Formula & Space group & Case & Method & Remark & Result & experiment \\
\hline
trigonal Te & P3121 & - & PBEsol+D4 & - & elastic constant C44 54.73 GPa; Poisson's ratio (Hill average) 0.238; longitudinal speed of sound in a polycrystal 3.428 km/s; transverse speed of sound in a polycrystal 2.010 km/s; elastic Debye temperature 211.5 K & C44 31.4 GPa (trigonal, single crystal), Poisson's ratio 0.33 (hexagonal), longitudinal speed of sound 2610 m/s, transverse speed of sound 1.41 km/s (polycrystal, 98% dense, ultrasonic pulse-echo), Debye temperature 153 K (trigonal) \\
FeCo$_2$PtNi$_4$ & #115 & - & MACE-MPA-0 (machine-learned potential) & - & bulk modulus 211 GPa & - \\
IrNiGeSi & #6 & -2.25% biaxial strain parallel to (001) & DFT (PBE) & - & calculated band gap 0.00 eV & - \\
brunogeierite (GeFe$_2$O$_4$) & - & spin-paired calculation & r2SCAN+rVV10 & - & calculated band gap 0.00 eV & GeFe2O4 (spinel, Fd-3m): optical gap 2.3 eV (single crystal, approximate, optical absorption edge) \\
ZnSnS$_2$ & #129 & at 2 GPa & r2SCAN+rVV10 & - & calculated band gap 0.00 eV & - \\
ordered Sc$_{0.25}$Ga$_{0.75}$N & #221 & +1% biaxial strain parallel to (110) & DFT (PBEsol) & without LO-TO splitting & highest zone-center phonon frequency 574 cm-1 & - \\
HfZr$_5$N$_6$ & #12 & - & DFT (PBEsol) & - & formation energy -1.98 eV/atom & - \\
NaBiHf$_2$O$_6$ & #99 & - & DFT (PBE) & - & density 7.978 g/cm³; mean distance to the nearest neighbour 2.117 Å; lattice constant a 5.828 Å; lattice constant c 4.197 Å; mean distance from the Hf site to its first shell of neighbours 1.970 Å & - \\
CuInPI & I212121 & +4.5% shear strain between [010] and [001] & hybrid DFT (HSE06) & doubtful: the step to a band edge, which was taken from another method's bands, may not hold here & calculated smallest direct gap 1.074 eV & - \\
WSiC2 & P3m1 & - & DFT (PBEsol) & - & elastic constant C13 130.5 GPa; elastic constant C33 496.1 GPa; elastic constant C44 72.26 GPa; Drude plasma energy (mean over directions) 3.822 eV; Drude plasma energy (in the basal plane) 3.754 eV; Drude plasma energy (along c) 3.955 eV & - \\
Sr$_2$ZrNbO$_6$ & #123 & - & SevenNet-0 (machine-learned potential) & - & elastic constant C44 53.45 GPa; Poisson's ratio (Hill average) 0.302; longitudinal speed of sound in a polycrystal 6.898 km/s; transverse speed of sound in a polycrystal 3.671 km/s; elastic Debye temperature 503.6 K & - \\
Ge$_2$SnN$_4$ & #6 & - & DFT (PBE) & doubtful: it includes the strain energy of another functional's geometry & formation energy 0.19 eV/atom & - \\